At the r²SCAN level, Rb3CuCoO5 (No. 1) shows a formation energy of -1.30 eV atom⁻¹.
According to PBE, diaspore (AlO(OH)) has a formation energy of -2.27 eV atom⁻¹. Experiment gives it a formation enthalpy of -238.4 kcal/mol (diaspore).
At the PBE level, PN2H (No. 19) shows a formation energy of -0.35 eV atom⁻¹.
At the r2SCAN+rVV10 level, K2SnBr6 (No. 14) shows a formation energy of -1.36 eV atom⁻¹. In experiments on it, the formation enthalpy is -1214 kJ/mol (at 298 K, by solution calorimetry).
At the r2SCAN+rVV10 level, CsGa3As2Se2 (No. 119) shows a formation energy of -0.77 eV atom⁻¹.
According to r²SCAN, BaTh2S5 (No. 140) has a formation energy of -2.33 eV atom⁻¹.
According to r²SCAN, RuIrO4 (No. 65) has a formation energy of -1.08 eV atom⁻¹.
According to r²SCAN, Cs2Cd3Nb2S9 (No. 1) has a formation energy of -1.03 eV atom⁻¹.
According to r2SCAN+D4, SiH2Br2 (No. 41) has a formation energy of -0.46 eV atom⁻¹.
According to r2SCAN+U, MnPdF4 (No. 14) has a formation energy of -2.19 eV atom⁻¹.
According to r²SCAN, NiAlO2 (No. 166) has a formation energy of -2.24 eV atom⁻¹.
According to r2SCAN+rVV10, Ti2WO7 (No. 11) has a formation energy of -2.91 eV atom⁻¹.
According to r2SCAN+rVV10, Na2AuBi (Cmcm) has a formation energy of -0.41 eV atom⁻¹.
At the PBE level, A15 V3Pd shows a formation energy of -0.14 eV atom⁻¹.
At the r2SCAN+U level, Co2Sc3F15 (No. 10) shows a formation energy of -3.39 eV atom⁻¹.
According to r²SCAN, CuAlO(PO4) (C2/m) has a formation energy of -2.30 eV atom⁻¹.
At the r²SCAN level, KCrCoP2 (No. 119) shows a formation energy of -0.54 eV atom⁻¹.
According to r²SCAN, SrIr2ZnIn2 (No. 191) has a formation energy of -0.33 eV atom⁻¹.
At the r²SCAN level, CsRbK2Te6 (No. 6) (NM calculation) shows a formation energy of -0.86 eV atom⁻¹.
At the r²SCAN level, Sc2Ta6Be2C9 (No. 166) shows a formation energy of -0.69 eV atom⁻¹.
According to r²SCAN, GdWB2 (No. 59) has a formation energy of -0.44 eV atom⁻¹.
At the r2SCAN+rVV10 level, CsCu2I3 (No. 82) shows a formation energy of -0.71 eV atom⁻¹.
According to PBE, KPdBi2 (No. 129) has a formation energy of -0.24 eV atom⁻¹.
According to PBEsol, Co3GeSi2 (No. 4) has a formation energy of -0.57 eV atom⁻¹.